Relaxed structures from a DFT study of interstitial W in AlP (F-43m)

They can include metastable forms and reference structures, such as a clean host or a free molecule. Learned potentials proposed many of the starting structures, and made any amorphous part.

A periodic cell (Al27P27W, charge +4, net moment 2 μB), relaxed in r2SCAN with forces of up to 0.15 eV/Å left:
55
Lattice="-8.2175 0 8.2175 0 8.2175 8.2175 -8.2175 8.2175 0" pbc="T T T"
Al -5.475 2.731 2.744
Al -0.034 2.684 2.695
Al -2.761 5.459 2.741
Al -5.532 8.205 2.689
P -4.122 4.103 4.098
P -6.848 6.832 4.105
P -9.609 9.58 4.108
Al -8.252 8.186 5.408
Al -2.767 2.733 5.454
Al -5.477 5.459 5.46
Al -0.028 5.505 5.514
Al -2.703 8.206 5.515
Al -10.862 5.593 5.568
Al -5.72 10.888 5.694
P -6.849 4.106 6.831
P -4.123 6.835 6.83
P -12.331 9.581 6.828
P -9.607 12.3 6.829
P -9.546 6.867 6.894
P -6.943 9.454 6.925
Al -5.523 2.686 8.188
Al -8.23 5.403 8.206
Al -2.704 5.505 8.192
Al -11.031 8.187 8.185
Al -5.427 8.185 8.234
Al -2.713 10.903 8.231
Al -8.229 11 8.209
Al -5.534 13.721 8.225
Al -8.225 16.417 8.212
P -6.918 6.87 9.518
P -9.515 9.455 9.495
P -9.607 4.106 9.587
P -12.334 6.834 9.589
P -15.087 9.578 9.568
P -4.127 9.579 9.589
P -12.321 12.304 9.629
P -6.85 12.3 9.588
P -9.593 15.065 9.574
Al -10.736 10.891 10.726
Al -5.596 5.598 10.845
Al -2.72 8.211 10.92
Al -8.211 13.722 10.904
Al -8.204 8.186 11.009
P -9.608 6.834 12.312
P -6.848 9.578 12.309
P -12.336 9.677 12.32
W -12.341 12.179 12.316
P -15.031 12.303 12.33
P -9.641 12.304 12.307
P -12.337 14.995 12.317
Al -5.517 8.211 13.716
Al -8.204 10.901 13.725
P -12.351 12.303 15.006
P -9.583 9.575 15.073
P -15.081 15.064 15.061
